Simulation summary

La3Pd4Cu4 (Immm, orthorhombic), uniaxially strained by +1% along [100] by r²SCAN -> density of states within about 0.4 eV of the Fermi level 0.425 states/eV per atom, energy relative to the unstrained cell 0.550 meV/atom, uniaxial stress, positive in tension 0.876 GPa
Ge3AsO4F3 (P1) by vdW-DF-C09 (remark: doubtful: it includes the strain energy of another functional's geometry) -> energy of formation -1.5 eV/atom
CaGaGe (P6_3/mmc, hexagonal) by SevenNet-l3i5 (machine-learned potential) -> volume 23 Å³/atom; vs lab value: volume 22.31 Å³/atom (diffraction)
MnFeCo2Ni4 (Pmm2, orthorhombic), under biaxial strain of -4.5% in the (001) plane by r²SCAN -> net moment 1.6 μB/atom
AgInMnTe2 (I-4m2, tetragonal) by SevenNet-l3i5 (machine-learned potential) -> volume 29 Å³/atom
FeCo2Ni9 (P4/mmm, tetragonal), under 8 GPa by optPBE-vdW -> density of states within about 0.4 eV of the Fermi level 1.265 states/eV per atom, spin polarisation near the Fermi level -69.98 %, largest spin moment on one atom 2.762 μB
Fe5Pt2PdNi2 (P4/mmm) by SCAN+rVV10 (remark: doubtful: it includes the strain energy of another functional's geometry) -> energy of formation -0.3 eV/atom
ZrNi7 (P-6m2) by HSE (remark: doubtful: the cell isn't fully relaxed) -> net moment 0.4 μB/atom
cadmium nitride (R-3c, rhombohedral) by LAK -> density of states within about 0.2 eV of the Fermi level 0.109 states/eV per atom
ZrTiTa2V4Ge4 (Pmm2, orthorhombic) by MACE-MPA-0 (machine-learned potential) -> energy of formation -0.5 eV/atom
Co2Ni3Pd3 (P2/m), +2% uniaxial strain along [010] by r²SCAN -> net moment 0.9 μB/atom
Sn2Cd2S3Te (P4mm, tetragonal) by MACE-MPA-0 (machine-learned potential) (remark: without LO-TO splitting) -> top optical phonon 274 cm-1
Cd3Hg2ZnTe6 (Cm, monoclinic), under biaxial strain of +3% in the (001) plane, other dimensions fixed by HSE -> computed band gap 0.7 eV
CoRuSb2 (P2_1/m, monoclinic) by r²SCAN -> density of states within about 0.2 eV of the Fermi level 0.371 states/eV per atom
C6Cl4O6Ru2 (C2/m, monoclinic), under 2 GPa by HSE (remark: doubtful) -> hole mass (harmonic mean over directions) 3.846 m_e
Be2Cd3SSe4 (I-4m2, tetragonal), under biaxial strain of +1.5% in the (001) plane by HSE -> computed band gap 2.0 eV
In2PdHg2Cl8 (C2/m, monoclinic) by r2SCAN+rVV10 -> density 5.006 g/cm³, mean distance to the nearest neighbour 2.447 Å, lattice constant a 11.28 Å, lattice constant b 6.626 Å, lattice constant c 9.566 Å, β of the conventional cell 108.7 °
SrLu2HfO6 (R-3, rhombohedral), under biaxial strain of -1% in the (0001) plane by GGA-PBEsol -> mean electron mass 0.43 m_e
cobalt arsenic sulfide (Pmn2_1, orthorhombic) by GGA-PBEsol -> energy of formation -0.6 eV/atom
LiAg6Al (P4/mmm, tetragonal) by SevenNet-l3i5 (machine-learned potential) -> lowest optical phonon at the zone centre (negative if imaginary) 25.82 cm⁻¹
Sr3Cu2Fe2O5S2 (I4/mmm), +2% biaxial strain in the (001) plane, other dimensions held by PBEsol+DMFT -> largest lasting moment of a d shell in the paramagnet 4.665 μB, largest instantaneous moment of a d shell 4.696 μB
Re3S3SeTe2 (Cm, monoclinic) by HSE06+D3(BJ) -> computed band gap 0.5 eV
NbIrCo2 (Amm2, orthorhombic), uniaxially strained by +1% along [010] by SevenNet-0 (machine-learned potential) -> energy relative to the unstrained cell 0.640 meV/atom, uniaxial stress, positive in tension 1.554 GPa
PbBiPO6 (P312, trigonal) by revTPSS -> computed band gap 0.9 eV